DFT results

HSE06 gives ordered Sn0.25Si0.75Te in R3m, rhombohedral (temperature: 300) a HSE06 κ_ph(300 K) along the crystallographic c axis from the Peierls–Boltzmann equation of 1.87 W m⁻¹ K⁻¹.
HSE06 predicts that ordered Mg0.2Hg0.8Te in I-4, tetragonal (temperature: 300) has a HSE06 κ_ph(300 K) along the crystallographic c axis from the Peierls–Boltzmann equation of 0.91 W m⁻¹ K⁻¹.
When CuGaTe2 (I-42d) is measured, the thermal conductivity is 6.7 W/(m K) (300 K, less the electrons' part, lattice part). HSE06 gives chalcopyrite CuGaTe2 (temperature: 300) a HSE06 κ_ph(300 K) along the crystallographic c axis from the Peierls–Boltzmann equation of 10.27 W m⁻¹ K⁻¹.
When SrWO4 (I41/a) is measured, the thermal conductivity is 2.948 W/(m K) (along c, 303.15 K, laser flash diffusivity with DSC specific heat). HSE06 gives scheelite-type SrWO4 (temperature: 300) a HSE06 κ_ph(300 K) along the crystallographic c axis from the Peierls–Boltzmann equation of 2.50 W m⁻¹ K⁻¹.
HSE06 gives Sr2ZnAsN in P21/m (temperature: 300) a HSE06 κ_ph(300 K) along the crystallographic c axis from the Peierls–Boltzmann equation of 2.37 W m⁻¹ K⁻¹.
HSE06 predicts that double perovskite Sr2ZnWO6 in P21/c, monoclinic (temperature: 300) has a HSE06 κ_ph(300 K) along the crystallographic c axis from the Peierls–Boltzmann equation of 2.86 W m⁻¹ K⁻¹.
HSE06 predicts that Hg2SiSe4 in I-42m (temperature: 300) has a HSE06 κ_ph(300 K) along the crystallographic c axis from the Peierls–Boltzmann equation of 1.08 W m⁻¹ K⁻¹.
HSE06 gives CsAcNb2O7 in P4/mmm (temperature: 300) a HSE06 κ_ph(300 K) along the crystallographic c axis from the Peierls–Boltzmann equation of 0.83 W m⁻¹ K⁻¹.